* orthorhombic HgCdTe₂ [Pnma, #62], (001) slab, 6.0 Å thick: HSE12s calculated bandgap energy 1.15 eV
* tetragonal Hf₂SiAsTe₂ [P4̄m2, #115], sheet, 2L: DFT-LDA calculated bandgap energy 0.00 eV
* monoclinic SnTl₂HgI₄ [C2/m, #12], (010) slab, 7.0 Å thick: HSE12s calculated bandgap energy 2.09 eV
* trigonal In₂TeSe [P3̄m1, #164], sheet, 2L: HSE06+D3 calculated bandgap energy 1.55 eV
* tetragonal NiRuTi₂Sb₂ [I4̄2d, #122], (110) slab, 4.2 Å thick: HSE06 hybrid DFT calculated bandgap energy 0.71 eV
* trigonal Pd₃Mg₂Sb [P3̄m1, #164], (112̄0) slab, 9.1 Å thick: HSE06 hybrid DFT calculated bandgap energy 0.00 eV
* orthorhombic W₅Ta₆Ti [Immm, #71], (001) slab, 6.8 Å thick: HISS calculated bandgap energy 0.00 eV
* Au₃Pd₄, (001) film, parent-cubic {110} orientation, thickness of about 10 Å, with replacement of the outermost palladium by platinum: HSE06 hybrid DFT calculated bandgap energy 0.00 eV
* cubic MnRbFrF₆ [F4̄3m, #216], (110) slab, 12.5 Å thick: HISS calculated bandgap energy 6.50 eV
* hexagonal NiCl₂ [P6₃mc, #186], sheet, layer count 1: r²SCAN+rVV10 calculated bandgap energy 2.34 eV [measured: bulk NiCl2 (R-3m): band gap = 4.7 eV]
* tetragonal InAl₄AgSe₈ [P4̄2m, #111]: GW (G0W0@PBEsol) calculated bandgap energy 1.75 eV
* tetragonal Li₂TeO₄ [P4₁22, #91]: HSE06 hybrid DFT calculated bandgap energy 4.18 eV
* monoclinic NiTi₂As [P2₁/m, #11], (100) slab, 9.3 Å thick: SCAN+rVV10 calculated bandgap energy 0.00 eV
* monoclinic ZrHfCl₄ [Pm, #6]: optB88-vdW calculated bandgap energy 0.78 eV
* tetragonal GaAs [P4₂/mnm, #136], (100) slab, 10.4 Å thick: r²SCAN+D3(BJ) calculated bandgap energy 1.31 eV [measured: bulk GaAs (F-43m): band gap = 1.35 eV (direct)]
* Au3InBi2 [Cmcm]: HSE06 hybrid DFT calculated bandgap energy 0.00 eV
* tetragonal MnZr₄ [I4/m, #87], (101) slab, 8.9 Å thick: HSE06 hybrid DFT calculated bandgap energy 0.00 eV
* rhombohedral AlGa₄P₅ [R3m, #160], (112̄0) slab, 3.8 Å thick: HSEsol calculated bandgap energy 2.65 eV
* tetragonal Ni₃Ta₂ [P4/nmm, #129], (110) slab, 4.4 Å thick: optPBE-vdW calculated bandgap energy 0.00 eV
* monoclinic Zn₂CaRb₂S₄ [C2/m, #12], (010) slab, 4.0 Å thick: HSE06 hybrid DFT calculated bandgap energy 3.50 eV
* monoclinic LuOCl [C2/m, #12]: B3LYP calculated bandgap energy 6.40 eV
* Sn₂AgLa₂, (100) film, film thickness ~8 Å, plane indexed on the ordered lattice, Ce replacing the outermost La atoms: DFT (PBEsol) calculated bandgap energy 0.00 eV
* orthorhombic WTaSe₄ [Pmma, #51], sheet, 2L: HSE06 hybrid DFT calculated bandgap energy 0.00 eV
* orthorhombic ZrSnS₃ [Pnma, #62], (010) slab, 7.4 Å thick: HSE06 hybrid DFT calculated bandgap energy 2.33 eV [measured: bulk ZrSnS3 (Pnma): band gap = 1.21 eV (powder, optical measurement)]
* Sc5In2Al [I4/mmm], (100) surface, 8.9 Å film: HSE06 hybrid DFT calculated bandgap energy 0.00 eV
* hexagonal Ga₃RuY₃Ge₂ [P6̄2m, #189], (101̄0) slab, 17.9 Å thick: WC calculated bandgap energy 0.00 eV
* Ta5W4Al [P4/mmm], (101) surface, 9.6 Å film: optB88-vdW calculated bandgap energy 0.00 eV
* Ga₂PtY₂, (010) film, film thickness ~8 Å, plane indexed on the ordered lattice, Pb replacing the outermost Ga atoms: HSE06 hybrid DFT calculated bandgap energy 0.00 eV
* wurtzite MgS [P6₃mc, #186], (112̄0) slab, 6.0 Å thick: r2SCAN meta-GGA calculated bandgap energy 3.84 eV
* triclinic InFeTi₂ [P1̄, #2]: HSE03 calculated bandgap energy 0.00 eV
* monoclinic TiZr₂Co₂Ge₄ [Cm, #8]: HSE06 hybrid DFT calculated bandgap energy 0.00 eV
* PbLi₂O₃, (010) film, thickness ≈ 14 Å, Cr substituted for the outermost Pb: HISS+SOC calculated bandgap energy 2.74 eV